Calculated properties

ZnMg3O4 (Cmmm, No. 65) / revPBE (remark: doubtful: it includes the strain energy of another functional's geometry) / ΔHf: -2.19 eV per atom
Si4Ge3Sn (P3m1) / PET-OMat-S (machine-learned potential) / ΔHf: 0.09 eV per atom
pyrochlore Ta2Cd2O7 / PBEsol / ΔHf: -2.31 eV per atom
NaYSe2 (R-3m) / r2SCAN (remark: doubtful: it includes the strain energy of another functional's geometry) / ΔHf: -2.01 eV per atom
rhombohedral GeSe / r2SCAN (remark: doubtful: it includes the strain energy of another functional's geometry) / ΔHf: -0.17 eV per atom; vs lab value: GeSe (Pnma): formation enthalpy -50.3 kJ/mol, or -0.26066 eV/atom (298.15 K)
AgCoGdB2 (I-4m2, No. 119) / PBEsol / ΔHf: -0.08 eV per atom
Pb2HgGa2O6 (R-3m) / PBE+D3 (remark: doubtful: it includes the strain energy of another functional's geometry) / ΔHf: -1.04 eV per atom
farringtonite Mg3P2O8 (P2_1/c, No. 14) / PBEsol (remark: doubtful: it includes the strain energy of another functional's geometry) / ΔHf: -2.69 eV per atom; vs lab value: formation enthalpy -3780 kJ/mol, or -3.014 eV/atom (powder, 298 K, tabulated thermochemical value)